Computed values

According to r2SCAN+rVV10, tetragonal RbAuI3 (I4/mmm) has a total magnetic moment per atom of 0.0 μB per atom.
At the vdW-DF-cx level, orthorhombic K3Ba2CaBi3 (Imm2) shows a total magnetic moment per atom of 0.0 μB per atom.
At the r2SCAN+rVV10 level, orthorhombic AuAlS2 (Fdd2) shows a total magnetic moment per atom of 0.0 μB per atom.
At the r2SCAN+rVV10 level, Rb4Mn7As6 (C2) (remark: the magnetic order is undecided) shows a total magnetic moment per atom of 0.0 μB per atom.
At the DFT (r2SCAN) level, monoclinic KLu(SO4)2 (C2) shows a total magnetic moment per atom of 0.0 μB per atom.
At the r2SCAN+U+rVV10 level, monoclinic LuFe2O4 (P2/m) shows a total magnetic moment per atom of 0.0 μB per atom. When LuFe2O4 (R-3m) is measured, the net moment is 0.414 μB/atom (a saturated moment, from the magnetisation).
At the DFT (r2SCAN) level, orthorhombic U3Ir4Ge4 (Immm) (remark: the magnetic order is undecided) shows a total magnetic moment per atom of 0.0 μB per atom.
At the hybrid DFT (HSE06) level, double perovskite Cs2NaYCl6 shows a total magnetic moment per atom of 0.0 μB per atom.
According to r2SCAN+U, triclinic Ba3Fe4MoO12 (P1) has a total magnetic moment per atom of 0.0 μB per atom.
At the DFT (PBE) level, orthorhombic ZrSi2N4 (Imma) shows a total magnetic moment per atom of 0.0 μB per atom.
At the r2SCAN+rVV10 level, orthorhombic LiInSi2Se6 (Fdd2) shows a total magnetic moment per atom of 0.0 μB per atom.
At the hybrid DFT (HSE06) level, Zn(CN)2 (P42nm) shows a total magnetic moment per atom of 0.0 μB per atom.
According to HSEsol, tetragonal ZnPtS2 (P42/mmc) has a total magnetic moment per atom of 0.0 μB per atom.
According to DFT (r2SCAN), rhombohedral Mg6Ni3Ru (R32) has a total magnetic moment per atom of 0.2 μB per atom.
According to DFT (PBE), Cs5AgSn4 (I-4m2) has a total magnetic moment per atom of 0.0 μB per atom.
According to DFT (r2SCAN), Cr3OsO6(OH)2 (C2/m) has a total magnetic moment per atom of 0.9 μB per atom.
According to DFT (r2SCAN), orthorhombic BaB2C4 (Amm2) has a total magnetic moment per atom of 0.0 μB per atom.
At the r2SCAN+rVV10 level, orthorhombic Ac4C2Cl5 (Immm) shows a total magnetic moment per atom of 0.0 μB per atom.
According to DFT (r2SCAN), rhombohedral Mn3AsSe2 (R3m) has a total magnetic moment per atom of 0.7 μB per atom.
According to DFT (PBEsol), Ba2SrInO (P4/mmm) has a total magnetic moment per atom of 0.0 μB per atom.
According to DFT (r2SCAN), tetragonal NaLiThTeO6 (P42/m) has a total magnetic moment per atom of 0.0 μB per atom.
At the DFT (r2SCAN) level, Na2LiNbO4 (C2221) shows a total magnetic moment per atom of 0.0 μB per atom.
According to r2SCAN+U, monoclinic BaFe2Ti2O8 (C2/m) has a total magnetic moment per atom of 0.0 μB per atom.
At the DFT (r2SCAN) level, tetragonal Ti3Te (I-4) shows a total magnetic moment per atom of 0.0 μB per atom.